Computed values

With AK13, we obtain for Cs2KCuF6 (Fm-3m) a magnetic moment of 0.20 μB/atom.

With GGA-PBEsol, we obtain for InTm2 (P63/mmc, No. 194) a magnetic moment of 0.93 μB/atom.

With DFT-LDA, we obtain for Cr6MnCoSn4 (I4mm) a magnetic moment of 0.00 μB/atom.

With HSE12s, we obtain for CdI2-type VTe2 (-4.5% biaxial strain in the (0001) plane) a magnetic moment of 0.57 μB/atom.

With r2SCAN+rVV10, we obtain for NiPtAl2 (I-4m2) (on the lattice of NiCuAl2) a magnetic moment of 0.00 μB/atom.

Calculations on pyrochlore Lu2V2O7 (Fd-3m) with BLYP yield a magnetic moment of 0.18 μB/atom. When it is measured, the net moment is 0.176 μB/atom (at 5 K, by magnetisation measurements, on a polycrystal).

Calculations on PtNi5 (P4/mmm) (on the lattice of CoNi5) with BLYP+SOC yield a magnetic moment of 0.52 μB/atom.

Calculations on CaVO2 (R-3m) with HSEsol (remark: not the ground state) yield a magnetic moment of 0.75 μB/atom.